Calculated properties

Crystal, Symmetry, System, Functional, Result, measured
Li3Rh2Sn3, Pn-3m, -, r2SCAN, theoretical bandgap energy 0.00 eV, -
Li2Cu5Si4O14, "P-1, no. 2", -, r²SCAN+U+rVV10, theoretical density 4.18 g/cm³; E_hull (compound itself excluded from the hull) 21 meV per atom, -
SbB3O6, "C2, no. 5", -, r2SCAN, B_0 59 GPa, -
Mg6SiO8, "Fm-3m, no. 225", -, diffusion Monte Carlo on cohesion (with LDA's fixed nodes), E_coh (DMC) 5.40 eV per atom, -
Li2CN2 (lithium carbodiimide), "I4/mmm, no. 139", -, HSE06, theoretical minimum direct band gap 4.88 eV, -
cristobalite-type boron phosphate, -, -, r2SCAN, net magnetic moment μ 0.00 μB/atom, -
LaRhIn, "P-62m, no. 189", -, r2SCAN, theoretical bandgap energy 0.00 eV, -
GaTiN2, "P4/mmm, no. 123", -, r2SCAN, volume 9.7 Å3/atom, -
NiP3 (nickel triphosphide), "Im-3, no. 204", "(100) slab, no spin", r2SCAN, E_vac − E_F 5.25 eV, -
Sc2FeRh5B2, "P4/mbm, no. 127", -, r2SCAN, volume 13.1 Å3/atom, volume = 13.13 Å³/atom (diffraction)
MgAl10O16, Cm, -, r2SCAN, volume 9.3 Å3/atom, -
LiNbO3-type magnesium metastannate, -, -, HSE06, theoretical minimum direct band gap 4.36 eV; theoretical density 5.73 g/cm³; E_hull (compound itself excluded from the hull) 13 meV per atom, -